When BiBa2KO (P4/mmm, #123) is calculated with PBEsol, Reuss's bound at 300 K, the BR (300 K, PBEsol) is 35 GPa.
We ran optB86b-vdW on GaGeCl3 (R-3, #148) and found that its theoretical minimum direct energy gap is 3.29 eV.
When Cu2Ca3O4Cl2 (I4/mmm, #139) is calculated with r2SCAN, the minimum plasma frequency over polarization directions is 0.05 eV, the flat-surface absorptance averaged over the solar spectrum is 68 %, the localized surface plasmon resonance quality factor −ε1/ε2 at 633 nm is 0.00, the reflectance (633 nm) is 17 % and the luminous transmittance in daylight (10 nm film) is 91 %.
We ran r2SCAN on MnLiSe2 (P3m1, #156) and found that its average volume per atom is 24 Å^3/atom.
We ran r2SCAN on α-sodium orthophosphate (P-421c, #114) (spin-paired calculation) and found that its ρ is 2.79 g cm⁻³ and its cohesion energy is 4.62 eV/atom. Measurements on Na3PO4 (P-421c) find a cohesive energy of 3550.7 kJ/mol (enthalpy of atomisation at 298.15 K).
We ran PET-MAD, harmonic, on a structure that the potential relaxed and DFT didn't on CdAg5TlSe4 (Cm, #8) (element: Tl) and found that its lowest zone-center optical phonon frequency (MLIP, imaginary shown as negative) is 25 cm⁻¹, its highest zone-centre mode wavenumber from an ML force field neglecting LO/TO splitting is 205 cm⁻¹, its minimum phonon frequency over cell-doubling q-points with a machine-learned interatomic potential (negative values denote imaginary frequencies) is 15 cm⁻¹, its most negative phonon frequency (MLIP, 0 if no imaginary modes) is 0 cm⁻¹, its upper limit of the phonon spectrum predicted by an ML potential is 206 cm⁻¹ and its average phonon frequency from a machine-learning interatomic potential is 89 cm⁻¹.
When potassium bismuth double tungstate (KBiW2O8) (C2, #5) is calculated with r2SCAN, the ρ is 7.35 g cm⁻³, the formation energy ΔEcp relative to the most competing phases is 41 meV/atom and the cohesion energy is 5.63 eV/atom. Experiment gives KBiW2O8 (C2/c) a density of 7.57 g/cm³ (single crystal).
When Zr2Te3Br (R3m, #160) is calculated with rev-vdW-DF2, the ρ is 6.14 g cm⁻³, the formation energy ΔEcp relative to the most competing phases is 54 meV/atom and the DOS(EF) is 0.57 per eV per atom.
We ran r2SCAN on Ni2BaSi2 (I4/mmm, #139) and found that its heat of formation is -0.5 eV/atom.
We ran r2SCAN on scheelite-type silver(I) perrhenate and found that its r2SCAN high-frequency relative permittivity is 4.52.
We ran r2SCAN on BeGeN2 (Pmc21, #26) and found that its ρ is 4.96 g cm⁻³, its formation energy ΔEcp relative to the most competing phases is -163 meV/atom and its cohesion energy is 5.08 eV/atom.
We ran LDA on dilithium sulfide (Li2S) (Pnma, #62) and found that its TDDFT absorption depth at 30.4 nm is 648.4 nm, its TDDFT absorption depth at 58.4 nm is 31.9 nm, its reflectance at a wavelength of 30.4 nm from time-dependent density functional theory is 0.09 %, its reflectance at a wavelength of 58.4 nm from time-dependent density functional theory is 4.1 % and its ratio of the absorption depth at 30.4 nm to that at 58.4 nm is 20.3.
We ran r2SCAN on AuRhTh2 (P-6m2, #187) and found that its average volume per atom is 27 Å^3/atom.
We ran r²SCAN+rVV10 on YTlTe2 (R-3m, #166) and found that its ρ is 6.68 g cm⁻³, its formation energy ΔEcp relative to the most competing phases is -53 meV/atom and its cohesion energy is 4.17 eV/atom. In experiments on it, the density is 6.49 g/cm³ (α-NaFeO2 type, X-ray density).
We ran r2SCAN on w-BN (P63mc) and found that its ρ is 3.49 g cm⁻³, its formation energy ΔEcp relative to the most competing phases is 78 meV/atom and its cohesion energy is 6.79 eV/atom. When it is measured, the density is 3.48 g/cm³ (wurtzite, 300 K). When BN (phase not stated) is measured, the cohesive energy is 6.68 eV per atom (tetrahedrally bonded form).
We ran r²SCAN+D4 on Ta2Ti2S5 (R3m, #160) and found that its heat of formation is -1.4 eV/atom.
When PbCdCa (P-62m, #189) is calculated with PET-OMAD, quasi-harmonic to first order (on a structure that the potential relaxed and DFT didn't), the average linear thermal expansion coefficient at 300 K (machine-learning potential) is 17.1 ppm/°C, the MLIP-predicted mode-averaged Gruneisen parameter at T = 300 K is 1.34, the linear thermal expansion coefficient along the a axis at 300 K from a machine-learning potential is 15.4 ppm/°C, the b-axis CTE at 300 K (ML potential) is 15.4 ppm/°C and the linear thermal expansion coefficient αc at 300 K calculated with a machine learning interatomic potential is 20.4 ppm/°C.
We ran r2SCAN on 2H-NbLiS2 and found that its heat of formation is -1.5 eV/atom.
We ran r²SCAN+rVV10 on CrNaSe2 (R-3m, #166) (remark: the magnetic order is undecided) and found that its net magnetic moment μ is 0.8 μB per atom. As measured, CrNaSe2 (R-3m) has a saturation moment per atom of 0.75 μB (single crystal, in a saturating field, 2 K, SQUID magnetometry).
When SnNH3F2 (Cm, #8) is calculated with HSE06+D3, the average volume per atom is 13 Å^3/atom.
When Na3AlSb2 (Ibam) is calculated with r²SCAN+rVV10, the net magnetic moment μ is 0.0 μB per atom.
We ran r2SCAN on HgTl2GeS4 (I-42m, #121) and found that its electron band mass is 0.54 m0.
We ran r2SCAN on PtBaSb (P63/mmc, #194) and found that its electrical resistivity of a square nanowire 8 nm wide at 300 K (r2SCAN) is 54.5 μΩ-cm.
When AgZn5 (Cmmm) is calculated with r2SCAN, the ρ is 8.20 g cm⁻³, the formation energy ΔEcp relative to the most competing phases is 47 meV/atom, the cohesion energy is 1.68 eV/atom and the DOS(EF) is 0.31 per eV per atom.